BaTiRuAs2 (I-4m2) | PBEsol+DMFT | largest lasting moment of a d shell in the paramagnet: 0.199 μB | largest instantaneous moment of a d shell: 1.588 μB | mass enhancement of the quasiparticles: 1.205
MoSTe (Cm) | r²SCAN+D3(BJ) (remark: without LO-TO splitting) | highest zone-center phonon: 413 cm⁻¹
LiYS2 (P3m1) | DFT (r2SCAN) | volume: 22 Å³ per atom
CaYSbS (R3m) | rSCAN | density of states within about 0.2 eV of the Fermi level: 0.047 states/eV per atom
Si2Al3 (R-3m) | r²SCAN-L | density of states within about 0.2 eV of the Fermi level: 0.384 states/eV per atom
CoPdNi4 (P3m1) | DFT (LDA) | density of states within about 0.2 eV of the Fermi level: 1.498 states/eV per atom | spin polarisation near the Fermi level: -73.74 % | largest spin moment on one atom: 1.671 μB
ScGa2AlN4 (P3m1), -4.5% biaxial strain in the (0001) plane, other dimensions held | PET-OMat-S (machine-learned potential) | energy relative to the unstrained cell: 67.86 meV/atom | mean in-plane stress, positive in tension: -21.78 GPa
Ca2BiBr (R-3m), -1% uniaxial strain along [0001] | DFT (LDA) | lowest optical phonon at the zone centre (negative if imaginary): 54.15 cm⁻¹
α-SnS (Pnma), at 3 GPa | DFT (r2SCAN) | longest distance from Sn to its first shell of neighbours: 2.638 Å | change in volume: -8.655 %
LiH4WNS4 (I-4) | HSE06+D3(BJ) | volume: 16 Å³ per atom
Pt5AlSn (P4/mmm) | MS-PBEl | formation energy: -0.6 eV per atom
Mg2CdO3 (P-3m1), at 4 GPa | DFT (r2SCAN) | volume: 10 Å³ per atom
InAl3P2SbAs (Cm) | PBE0 | bulk modulus: 72 GPa
SiC (carborundum) (Cmmm) | GFN1-xTB (tight binding) | volume: 15 Å³ per atom; vs expt.: SiC (24-layer polytype, R3m): volume = 10.37 Å³/atom (diffraction)
Cs2PtF4Cl2 (I4/mmm) | DFT (r2SCAN) | static dielectric constant: 6
Ti3NbC2 (R-3m) | MACE-MPA-0 (machine-learned potential) | elastic constant C44: 22.66 GPa | Poisson's ratio (Hill average): 0.358 | longitudinal speed of sound in a polycrystal: 6.473 km/s | transverse speed of sound in a polycrystal: 3.046 km/s | elastic Debye temperature: 429.1 K
Al2In2P3As (P3m1) | BEEF-vdW | lowest optical phonon at the zone centre (negative if imaginary): 46.70 cm⁻¹
MnPSe4 (P-1) | DFT (LDA) | volume: 20 Å³ per atom
HfPt3S8 (P-3m1), -1.5% biaxial strain in the (0001) plane | HSE06+D3(BJ) | calculated band gap: 0.5 eV
CsBeSb (P-6m2) | PET-OMAD-S (machine-learned potential) | formation energy: -0.2 eV per atom
TiNiAl4 (Amm2) | DFT-PBEsol | density of states within about 0.2 eV of the Fermi level: 0.556 states/eV per atom | shear modulus (Hill average): 67.93 GPa | Young's modulus (Hill average): 171.6 GPa | Drude plasma energy (mean over directions): 3.948 eV | resistivity times mean free path, ρλ (mean over directions): 13.93 10⁻¹⁶ Ω m² | Poisson's ratio (Hill average): 0.263
SrCd5O6 (C2/m) | DFT-PBEsol | elastic Debye temperature: 358.7 K
Ge2SSe2Te (P3m1) | BEEF-vdW (remark: doubtful: it relaxed to a cell whose proportions differ from the given one's by over 8%) | density of states within about 0.2 eV of the Fermi level: 0.516 states/eV per atom
K4AuI2Cl (P2/m) | MACE-MPA-0+D3(BJ) (machine-learned potential) | formation energy: -1.5 eV per atom
rutile germanium oxide (P4_2/mnm), -2% uniaxial strain along [001] | DFT (LDA) | calculated band gap: 1.6 eV; vs expt.: unstrained GeO2 (rutile, P42/mnm): band gap = 4.6 eV (single crystal, spectroscopic ellipsometry)
CdRhF6 (R-3) | PBEsol+DMFT | largest lasting moment of a d shell in the paramagnet: 0.915 μB | largest instantaneous moment of a d shell: 1.345 μB
MgMn2Hg2Te5 (Imm2) | r²SCAN50 (remark: not the ground state) | largest spin moment on one atom: 4.787 μB
CaInSCl (R3m) | optPBE-vdW | electron effective mass: 1.10 electron masses
Ta3As (Pm-3n) | BEEF-vdW | Poisson's ratio (Hill average): 0.300 | longitudinal speed of sound in a polycrystal: 4.545 km/s | transverse speed of sound in a polycrystal: 2.430 km/s | elastic Debye temperature: 313.0 K
Nb3Mo5 (Im-3m) | DFT-PBEsol | bulk modulus: 247 GPa
KAgF2 (P6_3/mmc), +3% biaxial strain in the (11-20) plane, other dimensions held | hybrid DFT (HSE06) | calculated smallest direct gap: 4.041 eV
h-TiAl2, -3% biaxial strain in the (100) plane, other dimensions held | EAM (force field) | energy relative to the unstrained cell: 29.81 meV/atom | mean in-plane stress, positive in tension: -10.40 GPa